formula & symmetry & system & functional & remark & result & experiment \\
\hline
TaAgS$_2$ & P6$_3$/mmc, #194 & neutral vacancy on the tantalum sublattice, 32 atoms/cell & B3PW91 & - & maximum spin magnetic moment on a single atom 0.142 μB & - \\
MgLa$_2$Sn$_8$ & P4/mmm, #123 & neutral vacancy on the tin sublattice (site 2 of 3), 33 atoms/cell & DFT-HSE06 & - & DOS within ~0.4 eV of E$_F$ 0.459 states/eV per atom & - \\
Cs4Cu2SbBi & Amm2 & neutral Sb vacancy, 32-atom cell & DFT-PBEsol & - & M$_{tot}$ per cell 0.996 μB; maximum spin magnetic moment on a single atom 0.027 μB & - \\
K$_2$AuAgO$_4$(010) & Amm2, #38 & slab thickness = 6.4 Å & DFT-r2SCAN & - & calculated lowest direct bandgap 0.603 eV & - \\
Ti$_5$RhCo$_4$(110) & P4/mmm, #123 & slab thickness = 8.3 Å & DFT-r2SCAN & doubtful & E$_{vac}$ − E$_F$ 4.15 eV & - \\
TaNb$_2$Mo$_5$(100) & I4/mmm, #139 & slab thickness = 9.0 Å & DFT-r2SCAN & - & surface energy σ 2.84 J/m² & - \\
Cu$_2$GeSe$_3$ & Cmc2$_1$, #36 & - & HSE12 & - & calculated width of the largest electronic gap close to E$_F$ 1.119 eV; calculated HOMO-LUMO energy gap ΔE$_{HL}$ 1.119 eV & Cu2GeSe3 (Imm2): band gap 0.78 eV \\
MgLa3Y2 & P4/mmm & - & MACE-MPA-0 (machine-learned potential) & - & modulus of rigidity (Hill average) 16.81 GPa; isotropic Young's modulus in the Voigt–Reuss–Hill (VRH) scheme 42.90 GPa; elastic stiffness constant C$_{11}$ 53.52 GPa; elastic stiffness constant C$_{12}$ 15.64 GPa; elastic stiffness constant C$_{13}$ 28.47 GPa; elastic stiffness constant C$_{33}$ 35.69 GPa & - \\